Computed values

Q: What does r2SCAN give for wurtzite BP [P63mc]?
A: The cell volume per atom is 11.7 Å³ per atom.
Measurements on BP (F-43m) find a volume of 11.77 Å³/atom (diffraction).

Q: What does PET-OMAD-S (machine-learned potential) give for Hf4CN2 [I-4m2]?
A: The cell volume per atom is 13.3 Å³ per atom.

Q: What does SevenNet-0+D3(BJ) (machine-learned potential) give for BiYTe3 [R3m]?
A: The cell volume per atom is 33.3 Å³ per atom.

Task: estimate the MACE-MPA-0 (machine-learned potential) result for Ga4Ni3 [C2/m].
Answer: cell volume per atom 15.1 Å³ per atom
When Ga4Ni3 (Ia-3d) is measured, the volume is 13.27 Å³/atom (diffraction).

Q: What does PET-OMAD-S (machine-learned potential) give for Mo3B2 [P4/mbm]?
A: The cell volume per atom is 11.2 Å³ per atom.

Q: What does PET-OMat-S (machine-learned potential) give for ZrTiSi2O8 [P1]?
A: The cell volume per atom is 21.8 Å³ per atom.

Q: What does MACE-MPA-0 (machine-learned potential) give for SnHfZrPb3O9 [Pm]?
A: The cell volume per atom is 14.7 Å³ per atom.

Q: What does LDA give for rock-salt ZnO?
A: The cell volume per atom is 9.4 Å³ per atom.
As measured, ZnO (P63mc) has a volume of 11.80 Å³/atom (diffraction).

Task: estimate the PBE result for Sn3GeO8 [Cmmm].
Answer: cell volume per atom 11.9 Å³ per atom

Q: What does PBE give for AlGa3Y4N8 [Pm]?
A: The cell volume per atom is 15.1 Å³ per atom.

Q: What does PET-MAD-S 1.6 (machine-learned potential) give for Mo2BiCsO8 [P-3m1]?
A: The cell volume per atom is 21.9 Å³ per atom.

Task: estimate the PBEsol result for SnS2 [Fd-3m].
Answer: cell volume per atom 23.2 Å³ per atom

Task: estimate the PBEsol result for PdPtK4 [R-3m].
Answer: cell volume per atom 36.1 Å³ per atom

Task: estimate the PET-OMat-S (machine-learned potential) result for Si2CGe [Pmn21].
Answer: cell volume per atom 15.1 Å³ per atom

Q: What does PET-OMAD-S (machine-learned potential) give for InSn3 [I4/mmm]?
A: The cell volume per atom is 26.1 Å³ per atom.

Task: estimate the SevenNet-0 (machine-learned potential) result for AgCaP [P-62m].
Answer: cell volume per atom 20.3 Å³ per atom
When AgCaP (P-62m) is measured, the volume is 19.93 Å³/atom (diffraction).

Q: What does MACE-MPA-0 (machine-learned potential) give for PbAs2O6 [P-31m]?
A: The cell volume per atom is 13.3 Å³ per atom.

Q: What does r2SCAN+D3(BJ) give for rhombohedral WS2?
A: The cell volume per atom is 18.0 Å³ per atom.
Measurements on WS2 (R3m) find a volume of 17.74 Å³/atom (diffraction).

Task: estimate the PBEsol result for calcite CaCO3.
Answer: cell volume per atom 12.2 Å³ per atom
Experiment gives CaCO3 (R-3c) a volume of 12.25 Å³/atom (295 K, diffraction).

Q: What does PET-OMat-S (machine-learned potential) give for Li4CaMgSi2 [R3m]?
A: The cell volume per atom is 18.9 Å³ per atom.

Task: estimate the MACE-MPA-0 (machine-learned potential) result for CuAgLa2Si2 [P-6m2].
Answer: cell volume per atom 22.9 Å³ per atom

Q: What does PET-OMat-S (machine-learned potential) give for VHfH4 [R-3m]?
A: The cell volume per atom is 7.6 Å³ per atom.

Task: estimate the PBE result for Ga2Al3AsSb4 [Imm2].
Answer: cell volume per atom 28.8 Å³ per atom

Task: estimate the r2SCAN result for Ga3AlSr4Si4H4 [P3m1].
Answer: cell volume per atom 18.8 Å³ per atom

Task: estimate the PET-MAD-S 1.6 (machine-learned potential) result for W2NbTaS2O6 [Cm].
Answer: cell volume per atom 13.1 Å³ per atom

Task: estimate the PBEsol result for Ca8SrBa [P4/m].
Answer: cell volume per atom 43.3 Å³ per atom

Task: estimate the r2SCAN result for 3R-CaSi2 [R-3m].
Answer: cell volume per atom 22.4 Å³ per atom
In experiments on CaSi2 (P-3m1), the volume is 22.25 Å³/atom (diffraction).

Q: What does PET-OMat-S+D3(BJ) (machine-learned potential) give for HfS3 [P21/m]?
A: The cell volume per atom is 19.8 Å³ per atom.

Task: estimate the rev-vdW-DF2 result for Li2ZnCdAs2 [P-4m2].
Answer: cell volume per atom 19.5 Å³ per atom

Task: estimate the PBE result for La2Cu2Cd [Cmmm].
Answer: cell volume per atom 24.7 Å³ per atom

Q: What does MACE-MPA-0 (machine-learned potential) give for GeCSi2O8 [C2]?
A: The cell volume per atom is 12.5 Å³ per atom.

Task: estimate the rev-vdW-DF2 result for YHf2B6 [R-3m].
Answer: cell volume per atom 10.5 Å³ per atom